Simulation summary

Q: What does PBEsol give for V substituting for Mo in a sheet of Cu2MoSe4 (1 in 4)?
A: The calculated maximum gap around the Fermi energy is 0.887 eV and the calculated energy of the lowest unoccupied state relative to the highest occupied state is 0.000 eV.

Q: What does BEEF-vdW give for Zr8MoWGe6 (I-42m)?
A: The E_f is -0.7 eV/atom.

Task: estimate the r2SCAN result for the In_Mg defect in MgPt2Al (I4/mmm, tetragonal) (1 of 8 replaced).
Answer: mean density of states in a window of roughly ±0.4 eV centred on EF 0.311 states/eV per atom

Q: What does PBEsol give for the Ni_Co defect in Pt2Co2SiGe (P4mm, tetragonal) (x_Ni = 25%)?
A: The mean density of states in a window of roughly ±0.4 eV centred on EF is 0.737 states/eV per atom.

Task: estimate the OFR2 result for Ta2WMo (F-43m, cubic).
Answer: mean density of states in a window of roughly ±0.4 eV centred on EF 0.746 states/eV per atom

When Sn2TiO4 (P42/mbc) is measured, the band gap is 1.5 eV (powder, surface photovoltage spectroscopy).
Q: What does LAK give for Sn2TiO4 (P4_2/mbc, tetragonal)?
A: The calculated maximum gap around the Fermi energy is 1.234 eV and the calculated energy of the lowest unoccupied state relative to the highest occupied state is 1.234 eV.

Task: estimate the PBEsol result for La2Pd5PtSi (Cm, monoclinic).
Answer: mean density of states in a window of roughly ±0.4 eV centred on EF 0.391 states/eV per atom

Task: estimate the LDA result for the (10-11) surface of AgAsO3 (R-3, rhombohedral) (12.4 Å thick layer) (remark: doubtful: it includes the strain energy of another functional's geometry).
Answer: specific surface energy 0.7 J m-2

Experiment gives UGe3 (Pm-3m) a volume of 18.60 Å³/atom (diffraction).
Q: What does r2SCAN give for UGe3 (Pm-3m, cubic)?
A: The volume is 18 Å^3/atom.

Q: What does PET-OMat-S (machine-learned potential) give for the neutral Sb_Sn defect in Sr2SnSb2 (P4/mbm, tetragonal) (pure-element reservoirs, 30-atom supercell)?
A: The formation enthalpy is 0.0 eV.

Q: What does r2SCAN give for Ta substituting for Ag in delafossite AgInO2 (R-3m) (1 in 7)?
A: The a is 3.295 Å, the unit-cell parameter c is 19.10 Å, the mean dopant-site bond length (CN = 2) is 1.947 Å and the lattice volume change on a per-atom basis is 1.406 %.

Experimentally, MgMoO4 (C2/m) has an optical gap of 4.97 eV (the energy at which the edge's Urbach tails converge, from 100 to 500 K, by optical absorption, on a single crystal).
Q: What does r2SCAN give for Ga substituting for Mg (site 2 of 2) in beta-MgMoO4 (C2/m) (12.5% Ga)?
A: The calculated maximum gap around the Fermi energy is 3.485 eV and the calculated energy of the lowest unoccupied state relative to the highest occupied state is 0.233 eV.

Q: What does HSE06 give for the Sb_Se defect in Nb3WSeTe7 (Cm, monoclinic) (1 of 4 replaced) (remark: doubtful: the cells may differ in a second way, such as a distortion that only some of them made, so their differences needn't come from the stated change)?
A: The mean density of states in a window of roughly ±0.4 eV centred on EF is 0.499 states/eV per atom.

Q: What does PET-MAD-S 1.6 (machine-learned potential) give for the (10-10) surface of La2RhAs2 (P6_3/mmc, hexagonal) (11.0 Å thick layer)?
A: The specific surface energy is 1.2 J m-2.

Q: What does r²SCAN+SOC give for Nb substituting for Mo in MoAl12 (Im-3) (1 in 4) (remark: doubtful)?
A: The mean density of states in a window of roughly ±0.4 eV centred on EF is 0.343 states/eV per atom.

Task: estimate the LAK result for Sn3SiS4Te4 (P1, triclinic).
Answer: energy at which optical absorption first reaches 10 per micrometre 2.226 eV, 589 nm reflectivity 27.70 %, refractive index at 589 nm 3.167, imaginary refractive index (589 nm) 0.397, refractive index at 193 nm 1.933 and imaginary refractive index (193 nm) 1.873